| formula | symmetry | system | theory | calculated band gap [eV] | measured |
|---|---|---|---|---|---|
| Mo2N3 (molybdenum nitride) | Cm, no. 8 | - | optB88-vdW | 0.0 | - |
| ε-Ti2N | P42/mnm | (101) surface, 5.1 Å film | HSE | 0.0 | - |
| Sr-åkermanite (Sr2MgSi2O7) | P-421m, no. 113 | - | DD-RSH-CAM | 8.6 | optical gap 7.29 eV (powder, 10 K, host exciton peak in synchrotron VUV excitation spectrum) |
| Mg4S2SeTe | P4mm, no. 99 | - | r²SCAN | 1.7 | - |
| Pd6Sn2Si | - | (10-10) film, about 12 Å thick (on the ordered crystal's own axes), with Pt for the outermost Pd | HSE | 0.0 | - |
| Ag2PdO2 (silver palladium oxide) | C2/m, no. 12 | (1 1 0) facet, 8.5 Å film | GW (G0W0@r²SCAN) | 0.8 | - |
| ScPd | Cmcm | (001) surface, 8.9 Å film | HSE | 0.0 | bulk ScPd (CsCl type, Pm-3m): band gap 0 eV (a metal, no gap) |
| RhPt | I41/amd | (110) surface, 6.8 Å film | HSE12s | 0.0 | - |